{"formula": "NbCu", "sg": "P4/nmm, No. 129", "xc": "PET-MAD-S 1.6 (machine-learned potential)", "enthalpy of formation [eV/atom]": 0.09}
{"formula": "Ga3Al3As5P", "sg": "P3m1", "xc": "DFT-PBE", "enthalpy of formation [eV/atom]": -0.42}
{"formula": "CuAlAsCl", "sg": "R3m", "xc": "PBE+D3", "enthalpy of formation [eV/atom]": -0.30}
{"formula": "ZrPtSi₄", "sg": "Amm2, No. 38", "xc": "DFT-r2SCAN", "remark": "doubtful: it includes the strain energy of another functional's geometry", "enthalpy of formation [eV/atom]": -0.19}
{"formula": "Cd₃NiO₄", "sg": "I4mm, No. 107", "xc": "rVV10", "enthalpy of formation [eV/atom]": -0.93}
{"formula": "NiIrGe", "sg": "P4/nmm, No. 129", "xc": "DFT-PBEsol", "enthalpy of formation [eV/atom]": -0.19}
{"formula": "Hf₂ZrTiO₈", "sg": "Cmmm, No. 65", "xc": "r2SCAN+rVV10", "remark": "doubtful: it includes the strain energy of another functional's geometry", "enthalpy of formation [eV/atom]": -3.76}
{"formula": "HfWSiPd", "sg": "Pmmm, No. 47", "xc": "DFT-r2SCAN", "enthalpy of formation [eV/atom]": -0.28}
{"formula": "Na2Zn2CTe", "sg": "Pmm2", "xc": "MS2", "remark": "doubtful: it includes the strain energy of another functional's geometry", "enthalpy of formation [eV/atom]": 0.11}
{"formula": "AgCuIn₄", "sg": "I422, No. 97", "xc": "DFT-PBEsol", "enthalpy of formation [eV/atom]": -0.02}
{"formula": "ordered GaP₀.₅Sb₀.₅", "sg": "P4̄m2, No. 115", "case": "P4̄m2 site ordering, fraction of unlike pairs = 33%", "xc": "DFT-PBEsol", "enthalpy of formation [eV/atom]": -0.20}
{"formula": "NiCuAl₄", "sg": "P4/mmm, No. 123", "xc": "DFT-PBE", "enthalpy of formation [eV/atom]": -0.22}
{"formula": "Ga2Al2PSb3", "sg": "Pm", "xc": "DFT (LDA)", "remark": "doubtful: it includes the strain energy of another functional's geometry", "enthalpy of formation [eV/atom]": -0.16}
{"formula": "ordered AlP₀.₂₅As₀.₇₅", "sg": "Pmm2, No. 25", "xc": "PET-MAD-S 1.6+D3(BJ) (machine-learned potential)", "enthalpy of formation [eV/atom]": -0.62}
{"formula": "ordered InTe₀.₅S₀.₅", "sg": "P4/mmm, No. 123", "xc": "DFT-PBE", "enthalpy of formation [eV/atom]": -0.37}
{"formula": "Cu2Zn3O5", "sg": "Imm2", "xc": "DFT-PBEsol", "remark": "doubtful", "enthalpy of formation [eV/atom]": -1.04}
{"formula": "Si3CSn2", "sg": "P3m1", "xc": "DFT-PBEsol", "enthalpy of formation [eV/atom]": 0.61}
{"formula": "Zn₃GeO₄", "sg": "Cm, No. 8", "xc": "rev-vdW-DF2", "remark": "doubtful: it relaxed to a cell whose proportions differ from the given one's by over 8%", "enthalpy of formation [eV/atom]": -1.39}
{"formula": "Ba2Sr3Cr5O15", "sg": "P4mm", "xc": "PBE+U", "enthalpy of formation [eV/atom]": -2.55}
{"formula": "RhO2", "sg": "I41/amd", "lab value": "RhO2 (P42/mnm): formation enthalpy -245 kJ/mol (extrapolated from measurements at 850 to 1,050 K, at 298 K, from a solid-state electrochemical cell's emf)", "xc": "DFT-PBE", "enthalpy of formation [eV/atom]": -0.63}
{"formula": "Bi₂RuFeO₆", "sg": "R3, No. 146", "xc": "DFT-r2SCAN", "remark": "doubtful: it includes the strain energy of another functional's geometry", "enthalpy of formation [eV/atom]": -1.26}
{"formula": "Sn₂HfRuO₆", "sg": "Fm3̄m, No. 225", "xc": "MACE-MPA-0 (machine-learned potential)", "enthalpy of formation [eV/atom]": -1.83}
{"formula": "cubic Laves phase MgZn₂", "case": "initial space group R32", "lab value": "MgZn2 (P63/mmc): formation enthalpy -0.113 eV/atom (298 K, tin solution calorimetry)", "xc": "DFT-PBEsol", "enthalpy of formation [eV/atom]": -0.14}
{"formula": "W₂Sn₂Se₇Te", "sg": "P3m1, No. 156", "xc": "r2SCAN+rVV10", "remark": "doubtful: it includes the strain energy of another functional's geometry", "enthalpy of formation [eV/atom]": -0.22}